Simulation summary

compound & symmetry & case & theory & remark & result & lab value \\
\hline
ordered Sc0.6In0.4N & C2/m & Cd incorporated on the In sublattice (Cd_In), substitution level 1/6 & MACE-MPA-0 (machine-learned potential) & - & ΔE_sub 0.8 eV & - \\
Al6CuPt2 & P-3m1 & neutral native Cu interstitial (Cu_i), supercell of 36 atoms & DFT (r2SCAN) & doubtful & N(E) within ~0.4 eV of E_F 0.294 states/eV per atom & - \\
ordered Zn0.25Cd0.75O & P-43m & - & hybrid DFT (HSE06) & - & calculated widest DOS gap near the Fermi level E_F 1.202 eV; calculated E_LUMO − E_HOMO 1.202 eV & Zn0.25Cd0.75O (alloy, Fm-3m): optical gap = 2.8 eV \\
ordered Sn0.5Ge0.5S2 & P2/m & atomically thin sheet, 3-layer stack & DFT-LDA & - & valence band maximum below the vacuum level 6.5 eV & - \\
Co3RhAg2Cu2 & P1 & - & MACE-MPA-0 (machine-learned potential) & - & B_0 140 GPa & - \\
γ-InSe & R3m & sheet, 1 layer & PBE+D3 & doubtful: it includes the strain energy of another functional's geometry & heat of formation -0.5 eV per atom & - \\
3C-SiC & F-43m & neutral Si-on-C antisite, 54-atom cell, Si-rich & SevenNet-0 (machine-learned potential) & - & formation energy E_f 3.4 eV & - \\
orthorhombic LaScO3 & Pnma & (100) surface, 5.8 Å film & B3LYP & - & calculated energy band gap 4.8 eV & bulk LaScO3 (Pnma): band gap = 6.0 eV (onset of optical conductivity) \\